Simulation summary

With revPBE+D3(BJ), we obtain for an ultrathin sheet of ordered BiBrCl0.5I1.5 (remark: doubtful) an ionization energy of 6.73 eV.

Calculations on In2Ga4ScAlO12 (P1) with PBE0+D3(BJ)-ATM yield a calculated band gap of 4.62 eV.

With r²SCAN+D3(BJ), we obtain for the (110) tetragonal SrC2 surface (I4/mmm, no. 139) (11.6 Å film) an ionization energy of 4.82 eV.

Calculations on the (100) orthorhombic CdBa2As2 surface (Cmc2_1, no. 36) (4.6 Å film) with r2SCAN yield a surface energy of 0.59 J/m².

Calculations on γ-GaSe (R3m, no. 160) with PBE+D3(BJ) yield a calculated smallest direct gap of 0.787 eV. As measured, it has a band gap of 2.0 eV.

Calculations on the (11-20) rhombohedral TaTiCN surface (R3m, no. 160) (7.7 Å film) with PBEsol yield a surface energy of 3.32 J/m².

Calculations on Fe2Co3Ga (P4/mmm) with PBE yield a magnetic moment of 1.63 μB per atom.

Calculations on an ultrathin sheet of monoclinic ZrHf2Se6 (C2/m, no. 12) (3 layers) with r²SCAN+D3(BJ)-ATM yield an electron affinity of 5.16 eV.

With PBE, we obtain for the (001) β-Ni4Mo surface (3.5 Å film) a density of states within about 0.2 eV of the Fermi level of 1.340 states/eV per atom.

With PBEsol, we obtain for an O_C center in rock-salt NbC (Fm-3m, no. 225) (1 in 16) a lattice constant a of 4.452 Å, a mean distance from the doped site to its 6 nearest neighbours of 2.361 Å and a change in volume per atom of 0.296 %.

Calculations on a P_S center in a sheet of MoS2 (1 in 24) with MACE-MPA-0 (machine-learned potential) yield a substitution energy of 1.46 eV.

Calculations on orthorhombic Zn2Mg2KAsO3 (Amm2, no. 38) with PBE yield a volume of 17.5 Å³ per atom.